Calculated properties

We ran DFT (r2SCAN) on Ac<sub>2</sub>SnS<sub>5</sub> (Pbam, #55) and found that its theoretical E<sub>gap</sub> is 0.19 eV. When CaCu<sub>2</sub>S<sub>2</sub> (I4<sub>1</sub>/amd, #141) is calculated with hybrid DFT (HSE06), the theoretical E<sub>gap</sub> is 2.75 eV. We ran hybrid DFT (HSE06) on Pb<sub>3</sub>Sb<sub>2</sub>Te<sub>2</sub>S<sub>4</sub> (R-3m, #166) and found that its theoretical E<sub>gap</sub> is 0.61 eV. We ran hybrid DFT (HSE06) on BaAg2SnSe2S2 (C2) and found that its theoretical E<sub>gap</sub> is 1.09 eV. When Li2Co(CO3)2 (P21/c) is calculated with r²SCAN+U, the theoretical E<sub>gap</sub> is 3.67 eV. We ran GW (G0W0 from r²SCAN) on PdSeO<sub>3</sub> (P2<sub>1</sub>/m, #11) and found that its theoretical E<sub>gap</sub> is 2.87 eV. Experiment gives PdSeO3 (P21/m) an optical gap of 2.71 eV (nanostructure, 2 layers, UV-vis absorption). We ran GW (G0W0 from r²SCAN) on Sr<sub>3</sub>SiO<sub>5</sub> (I4/mcm, #140) and found that its theoretical E<sub>gap</sub> is 6.50 eV. When K<sub>3</sub>Cu<sub>2</sub>Br<sub>2</sub>Cl<sub>5</sub> (I4/mmm, #139) is calculated with r²SCAN+rVV10, the theoretical E<sub>gap</sub> is 0.00 eV. We ran hybrid DFT (HSE06) on NiPt (C2/m, #12) and found that its theoretical E<sub>gap</sub> is 0.00 eV. Experimentally, Pt0.5Ni0.5 (alloy, disordered fcc, Fm-3m) has a band gap of 0 eV (a metal, no gap). We ran GW (G0W0 from r²SCAN) on KAuF4 (I4/mcm) and found that its theoretical E<sub>gap</sub> is 6.93 eV. When RbLiSrCl<sub>4</sub> (P2<sub>1</sub>/m, #11) is calculated with hybrid DFT (HSE06), the theoretical E<sub>gap</sub> is 6.42 eV. We ran DFT (r2SCAN) on CaLaPdSi<sub>2</sub> (C2/m, #12) and found that its theoretical E<sub>gap</sub> is 0.00 eV.